Calculated properties

formula & symmetry & theory & volume [Å³ per atom] & lab value \\
\hline
Zr3Sn3N8 & R-3m & BLYP & 14.3 & - \\
MoSO6 & Pmn2_1 & rev-vdW-DF2 & 13.7 & MoSO6 (C2/c): volume = 14.02 Å³/atom (diffraction) \\
In3SbAs2 & P3m1 & SevenNet-0 (machine-learned potential) & 31.9 & - \\
LaVO3 & R-3c & r2SCAN & 12.0 & LaVO3 (Pnma): volume = 12.08 Å³/atom (diffraction) \\